TiSiO4 (titanium orthosilicate) [P-421m] by TM -> reciprocal of the direction-averaged inverse hole effective mass 1.833 mₑ
NbRhO4 (001) [P2/c], slab thickness = 10.2 Å by DFT-r2SCAN -> surface formation energy 1.59 J m-2
La6CN2O3 [C2/m], neutral lanthanum-site vacancy (VLa) (next to 2 C, 1 N and 3 O), 36-atom host supercell by DFT-PBEsol -> electronic density of states near the Fermi level (within about 0.4 eV) 0.261 states/eV per atom
stishovite (silica) [P42/mnm], iridium atom occupying a silicon lattice site (IrSi), 1 out of 16 by DFT-HSE06 -> calculated maximum gap around the Fermi energy 3.571 eV, calculated HOMO-LUMO energy gap ΔE_HL 1.788 eV, net magnetic moment of the simulation cell (spin only) 1 μB, largest on-site spin moment 0.556 μB [experimental value: undoped SiO2 (P42/mnm): optical gap = 8.75 eV (single crystal, 290 K, optical absorption threshold)]
BiAgBaS3 (100) [P21/m], slab thickness = 8.2 Å by HSE12 -> EA 4.41 eV
CaSe2O5 [C2/c], (001) surface, 8.0 Å film by DFT-HSE06 -> ionization potential 7.24 eV
BiInO3 (bismuth indate) [R3c], titanium atom occupying a bismuth lattice site (TiBi), 1 out of 8 by DFT-HSE06 -> substitutional energy -3.68 eV
Ba2MgAu6Si [R-3m], Pd substituting for Au, 1 in 18 by r2SCAN+SOC (remark: doubtful: it includes the strain energy of another functional's geometry) -> substitutional energy -0.17 eV
Al3CuNi2 [P21/m], neutral copper on the nickel site (CuNi) (site 2 of 2), 24-atom host supercell by DFT-r2SCAN -> mean outward relaxation of the nearest neighbours around the defect 0.031 Å, max. displacement of host atoms 0.034 Å
Zn3BeSeTe3 [Cm] by HISS -> calculated direct band gap 2.309 eV
GaCu2RuSc4 (10-10) [R-3m], slab thickness = 3.9 Å by DFT-r2SCAN -> electronic density of states near the Fermi level (within about 0.2 eV) 0.808 states/eV per atom
In4Cu (001) [P4/nbm], slab thickness = 5.8 Å by MACE-MPA-0 (machine-learned potential) -> surface formation energy 0.38 J m-2
MnTiF6 (manganese hexafluorotitanate) [Fm-3m], (001) face, slab thickness = 15.8 Å by DFT-r2SCAN -> surface formation energy 0.30 J m-2
sulphotsumoite (Bi3Te2S), nickel atom occupying a bismuth lattice site (NiBi) (next to 3 S), 1 out of 18 by r2SCAN+rVV10 (remark: doubtful: the moment doesn't fit the electron count, so bands are partly filled on this k-mesh) -> net magnetic moment of the simulation cell (spin only) 1.222 μB, largest on-site spin moment 1.393 μB
Pd2Te2SeS, sheet by HSE06+D3(BJ) -> electronic density of states near the Fermi level (within about 0.4 eV) 0.319 states/eV per atom
BaFeRhAs2 [I-4m2], (100) surface, 7.9 Å film by DFT-r2SCAN -> mean NN distance 2.560 Å, slab thickness between the outermost nuclei 7.052 Å, shortest interatomic distance d_min 2.317 Å
ZrAg2Sr2S5 [C2/m] by BLYP (remark: doubtful: it includes the strain energy of another functional's geometry) -> enthalpy of formation -1.47 eV atom⁻¹
AlNb4B [P4/mcc] by DFT-PBEsol -> lowest optical phonon frequency at Γ (imaginary shown as negative) 78.06 cm⁻¹
alpha-TeO2 [P41212] by rev-vdW-DF2 -> calculated maximum gap around the Fermi energy 2.989 eV, calculated HOMO-LUMO energy gap ΔE_HL 2.989 eV [experimental value: optical gap = 3.75 eV (α)]
CaY3Zr2N6 [C2/m], (100) surface, 21.3 Å film by DFT-HSE06 (remark: doubtful: it includes the strain energy of another functional's geometry) -> surface formation energy 1.29 J m-2
α-lithium azide (010), slab thickness = 11.5 Å by DFT-HSE06 -> ionization potential 6.64 eV
Ti3GaCN [P-3m1], Ge substituting for Ga, 1 in 8 by DFT-r2SCAN -> lattice parameter a 3.048 Å, lattice parameter c 18.05 Å, mean dopant–neighbour distance over the 12 closest atoms 2.912 Å, relative change in volume per atom -0.244 %
MgAg6Bi [P-6m2], Au substituting for Ag (site 2 of 2), 1 in 18 by PET-MAD-S 1.6 (machine-learned potential) -> substitutional energy -0.32 eV
KAgF4 [I4/mcm], Hg substituting for Ag, 1 in 4 by DFT (LDA) -> net magnetic moment of the simulation cell (spin only) 1 μB, largest on-site spin moment 0.329 μB
Hf2TiVN4 [R-3m] by DFT-r2SCAN -> lowest optical phonon frequency at Γ (imaginary shown as negative) 88.79 cm⁻¹
Cu3Sc3SiGe2 (10-10) [P-62m], slab thickness = 5.6 Å by DFT-r2SCAN -> surface formation energy 1.82 J m-2
Ni6PdFe [P-6m2], neutral iron on the nickel site (FeNi) (site 1 of 2), 24-atom host supercell by DFT-r2SCAN -> electronic density of states near the Fermi level (within about 0.4 eV) 0.953 states/eV per atom, spin polarization ratio near the Fermi energy -68.70 %, net magnetic moment of the simulation cell (spin only) 24.98 μB, largest on-site spin moment 3.150 μB
SnFeLaCaO6 [Pc], chlorine atom occupying an oxygen lattice site (ClO) (site 6 of 6), 1 out of 24 by DFT-HSE06 (remark: not the ground state) -> calculated HOMO-LUMO energy gap ΔE_HL 1.495 eV, net magnetic moment of the simulation cell (spin only) 19 μB, largest on-site spin moment 4.183 μB
2H-tantalum diselenide, gadolinium atom occupying a tantalum lattice site (GdTa), 1 out of 8 by SevenNet-l3i5 (machine-learned potential) (remark: doubtful: it includes the strain energy of another functional's geometry) -> substitutional energy -0.94 eV
CaHSBr (11-20) [P63mc], slab thickness = 4.3 Å by DFT-r2SCAN -> EA 2.29 eV
PbLiCsSe2 (010) [C2/m], slab thickness = 9.0 Å by DFT-PBEsol -> EA 1.74 eV
Zn4Cd2Mg6Te9S3 [Pm] by DFT-PBEsol -> reciprocal of the direction-averaged inverse hole effective mass 0.297 mₑ, E_mix (ref. Mg3CdZn2S6 and Mg3CdZn2Te6, both R3m) 62.10 meV/atom